Computed values

We ran r2SCAN on LaBiMn2O6 (R3) and found that its formation enthalpy is -2.34 eV atom⁻¹.
We ran r2SCAN on tetragonal SmB2C2 (P4/mbm, tetragonal) and found that its atomic volume is 10.7 Å3/atom.
We ran r2SCAN on cubic MgLi2Si (Fm-3m, cubic) and found that its total magnetic moment per atom is 0.00 μ_B/atom.
When trigonal Lu4NH4 (P3m1, trigonal) is calculated with r²SCAN+rVV10, the total magnetic moment per atom is 0.00 μ_B/atom.
We ran r2SCAN on cubic SnPd2Pr (Fm-3m, cubic) (remark: 4f moments left out) and found that its total magnetic moment per atom is 0.00 μ_B/atom.
We ran PBEsol on orthorhombic Zr2LaCsO6 (Pmc2_1, orthorhombic) and found that its calculated minimum direct energy gap is 3.28 eV.
When rhombohedral SrRbCl3 (R-3, rhombohedral) is calculated with r²SCAN, of the electrons alone, the optical anisotropy Δn is 0.012 and the refractive index is 1.521.
When tetragonal K2TeI2Cl4 (I4/m, tetragonal) is calculated with r²SCAN+rVV10, the atomic volume is 32.9 Å3/atom.
We ran PBE, from the Fermi surface on tetragonal Ga3ReZr4 (I4/mcm, tetragonal) and found that its mean plasma energy ħω_p is 2.33 eV.
We ran r2SCAN on tetragonal Hg2AgSbBr2 (I-42d, tetragonal) and found that its atomic volume is 34.1 Å3/atom.
When tetragonal Au2MoTi5 (P-4m2, tetragonal) is calculated with r²SCAN+rVV10, the calculated band gap is 0.00 eV.
When orthorhombic Al3La2Ge4 (Cmce, orthorhombic) is calculated with r2SCAN, the formation enthalpy is -0.54 eV atom⁻¹.
We ran optB86b-vdW on rhombohedral ScGeTe3 (R-3, rhombohedral) and found that its total magnetic moment per atom is 0.00 μ_B/atom.
We ran r²SCAN, of the electrons alone, at long wavelengths on tetragonal CsLiWO4 (cesium lithium tungstate) (I-4, tetragonal) and found that its refractive index is 1.569 and its optical anisotropy Δn is 0.001.
We ran r2SCAN on cubic BaZrO3 (Pm-3m) (remark: without LO-TO splitting) and found that its ω_max(Γ) is 495 cm⁻¹. Measurements on BaZrO3 (Pm-3m) find a highest zone-centre phonon of 516 cm⁻¹ (cubic perovskite, single crystal, infrared reflectivity with Kramers-Kronig analysis).
We ran r2SCAN on triclinic NaNbSi2O7·3H2O (P1, triclinic) and found that its formation enthalpy is -2.04 eV atom⁻¹.